DFT results

* rubidium copper selenide (Rb3CuSe2) (R-3c, no. 167): HSE06 calculated E_gap 2.85 eV
* Sb2TeSe2 (R3m): HSE06+D3 (remark: without spin-orbit coupling) calculated E_gap 0.45 eV
* YAG (Y3Al5O12) (Ia-3d, no. 230): HSE06 calculated E_gap 6.26 eV; vs measured: band gap = 6.6 eV (garnet)
* zinc nickel fluoride (ZnNiF6) (R-3, no. 148): HSE06 calculated E_gap 3.69 eV
* gallium niobium oxide (GaNbO4) (C2/m, no. 12): HSE06 calculated E_gap 5.22 eV
* langbeinite-type Cs2Ca2Be3F12: HSE06 calculated E_gap 9.43 eV
* Al2Se3 (Cc): DD-RSH-CAM with spin-orbit coupling calculated E_gap 3.48 eV; vs measured: band gap = 3.1 eV
* KMgAsO4 (R-3, no. 148): r2SCAN calculated E_gap 4.66 eV
* strontium tin oxide (Sr3Sn2O7) (Cmcm, no. 63): TASK calculated E_gap 3.98 eV
* lead dysprosium sulfide (Pb3Dy14S24) (C2, no. 5): HSE06 (remark: 4f levels left out) calculated E_gap 2.88 eV
* sodium tin sulfide (Na3Sn4S8) (P2/m, no. 10): r²SCAN+rVV10 calculated E_gap 0.00 eV
* gallium telluride (Ga2Te5) (C2/m, no. 12): HSE06 calculated E_gap 0.69 eV; vs measured: Ga2Te5 (I4/m): smallest direct gap = 1.36 eV (film, optical absorption corrected for scattering)
* Cu2SiS3 (Cmc21): HSE06 calculated E_gap 2.38 eV; vs measured: Cu2SiS3 (phase not stated): band gap = 2.56 eV
* BaGeTeO6 (P312, no. 149): HSE06 calculated E_gap 5.08 eV
* hafnium vanadium phosphide (HfVP) (P-62m, no. 189): r2SCAN calculated E_gap 0.00 eV
* tetragonal BiOCl (P4/nmm, no. 129): HSE06+D3 calculated E_gap 3.61 eV; vs measured: band gap = 3.44 eV